DFT results

Crystal & Symmetry & Theory & Volume [Å³ per atom] & experimental value \\
\hline
Sc2CF2 & R-3m & SevenNet-0+D3(BJ) (machine-learned potential) & 13.0 & - \\
BaPdS3 & P63/mmc & DFT-r2SCAN & 23.3 & - \\
diphosphorus pentoxide (P2O5) & P6_3/mmc & rev-vdW-DF2 & 14.4 & P2O5 (Pnma): volume = 11.69 Å³/atom (diffraction) \\
CaHfPb2O6 & F-43m & GAM & 14.9 & - \\